{"compound": "CuSnO2", "system": "sheet, +2.25% biaxial strain in its plane", "method": "r2SCAN", "remark": "doubtful: the average over energy may be far from the value at the Fermi level itself, and can even change the other way", "average DOS within approximately ±0.2 eV of the Fermi level [states/eV per atom]": 0.242}
{"compound": "Ni", "space_group": "Fm-3m", "method": "PBE", "volume per atom [Å^3/atom]": 10.8, "measured": "volume 10.94 Å³/atom (293 K, diffraction)"}